triclinic C10H14MgN4O8 (space group P-1), +0.75% biaxial strain parallel to (001) / HSE06+D3 / volume: 9.3 Å³/atom; vs lab value: unstrained C10H14MgN4O8 (P-1): volume = 9.69 Å³/atom (293 K, diffraction)
rhombohedral CSiTiW (space group R3m) / LAK / density of states within about 0.2 eV of the Fermi level: 0.695 states/eV per atom / mean Fermi velocity: 3.927 10⁵ m/s
monoclinic BiNa2S2ScSe2 (space group P2/m), +1% biaxial strain parallel to (001) / DFT (PBEsol) / onset of strong absorption (10 per μm): 2.267 eV / reflectance at 589 nm: 35.27 % / refractive index at 589 nm: 3.918 / extinction coefficient at 589 nm: 0.157 / refractive index at 193 nm: 1.117 / extinction coefficient at 193 nm: 1.383
tetragonal Ag3Pd2Rh (space group P4/mmm) / DFT (PBEsol) / volume: 15.3 Å³/atom
trigonal BrH2I3Y2 (space group P-3m1), 20% unlike-species pairs, P-3m1 ordering / rev-vdW-DF2 / energy relative to the P3m1 order with 20% unlike pairs: 0.074 meV/atom
hexagonal Rn (space group P63/mmc) / LDA (VWN) / hole mass (harmonic mean over directions): 1.599 m_e
hexagonal O4SiSn (space group P63) / DFT (PBEsol) / volume: 19.2 Å³/atom
FePt2Ga (space group P4/mmm) / PET-OMat-S (machine-learned potential) / elastic constant C44: 60.07 GPa / Poisson's ratio (Hill average): 0.316 / longitudinal speed of sound in a polycrystal: 3.804 km/s / transverse speed of sound in a polycrystal: 1.975 km/s / elastic Debye temperature: 269.7 K
monoclinic PtS2Se6Zr3 (space group P2/m) / HSE06+D3 / density: 5.766 g/cm³ / mean distance to the nearest neighbour: 2.577 Å / lattice constant a: 6.347 Å / lattice constant b: 3.705 Å / lattice constant c: 12.33 Å / β of the conventional cell: 91.07 °
rhombohedral BrCa4IN2 (space group R-3m) / DFT (PBEsol) / formation energy: -1.45 eV/atom
ScNi2TaO6 (space group R3) / DFT (PBEsol) (remark: without LO-TO splitting) / highest zone-center phonon frequency: 736 cm-1
tetragonal Al2PtRu (space group P4/mmm), 67% unlike-species pairs, P4/mmm ordering / r2SCAN meta-GGA / volume: 13.6 Å³/atom
Ta2Mn (space group I4/mmm) / PET-OMat-S (machine-learned potential) / elastic constant C44: 96.17 GPa / Poisson's ratio (Hill average): 0.314 / longitudinal speed of sound in a polycrystal: 4.804 km/s / transverse speed of sound in a polycrystal: 2.501 km/s / elastic Debye temperature: 332.4 K
Cs3InF6 (space group I4/mmm), on the lattice of Cs3TlF6 / HSE06 hybrid DFT / theoretical band gap: 6.62 eV
cubic V3W5 (space group Im-3m), uniaxial strain ∥ [111]: +2.4%, transverse dimensions constant / DFT (PBEsol) (remark: doubtful) / energy relative to the unstrained cell: 10.10 meV/atom
skippenite (Bi2Se2Te) (space group R-3m) / GW (G₀W₀@r2SCAN) / theoretical smallest direct gap: 1.099 eV; vs lab value: Bi2Se2Te (alloy, R-3m): band gap = 0.25 eV (ARPES at 10-80 K)
tetragonal AsCoLa (space group I41md) / SevenNet-l3i5 (machine-learned potential) / elastic constant C44: 11.51 GPa / Poisson's ratio (Hill average): 0.415 / longitudinal speed of sound in a polycrystal: 3.922 km/s / transverse speed of sound in a polycrystal: 1.492 km/s / elastic Debye temperature: 183.6 K
cubic AuRu4Ta (space group F-43m) / HSE06 hybrid DFT / formation energy: 0.23 eV/atom
hexagonal FGeKO3Sr (space group P-6m2) / LAK (remark: doubtful) / hole mass (harmonic mean over directions): 1.601 m_e
monoclinic In2K2S3Te (space group C2), -1% biaxial strain parallel to (010) / DFT (PBEsol) / volume: 30.8 Å³/atom
tetragonal Au2CoPd (space group P4/mmm) / MACE-MPA-0 (machine-learned potential) / bulk modulus: 144 GPa
hexagonal AgAlMg3PtY3 (space group P-6) / WC / theoretical band gap: 0.00 eV
monoclinic C7H10O5 (space group P21), external pressure of 1.5 GPa / MS-PBEl / theoretical band gap: 4.90 eV
Ti2MnFeIr2Al2 (space group P-4m2) / DFT-LDA / formation energy: -0.78 eV/atom